[r2SCAN] CaLuPd2 in Fm-3m: hyperbolic window width ΔE = 0.00 eV, chroma C* = 21, L* value = 82, colour coordinate a* = 5, CIE b* = 20, lowest of the three principal plasma energies = 6.26 eV
[r2SCAN+U] La2CuFeO6 in I4/m: calculated energy band gap = 0.64 eV
[r2SCAN] ScVB4 in P6/mmm: resistivity ρ at 300 K = 10.9 μΩ-cm
[PBEsol] Hf3NbC4 in Pm-3m: ω_log = 34.7 meV, λL (clean limit) = 46 nm, intrinsic coherence length ξ0 = 1482 nm, twice the first moment of the Eliashberg function α²F(ω) = 932 meV²
[r2SCAN+rVV10] K2PdBi in Cmcm (remark: the magnetic order is undecided): largest local moment = 0.11 μB, μ_0M_s = 0.04 T, magnitude of the spin polarisation of the Fermi-level density of states = 47 %, energy gain of the FM state over the most stable alternative spin configuration = 2 meV per magnetic atom
[r2SCAN] PtB in P6_3/mmc: volume per atom = 11.0 A^3/atom; vs lab value: volume 9.91 Å³/atom (diffraction)
[r2SCAN+rVV10] Ba2As in I4/mmm: crystal density = 5.22 g cm⁻³, signed distance to the hull of all other phases (positive above) = 65 meV/atom, total DOS at the Fermi energy = 0.52 per eV per atom
[r2SCAN] garnet-type Ca3Sc2Ge3O12: formation enthalpy = -2.93 eV atom⁻¹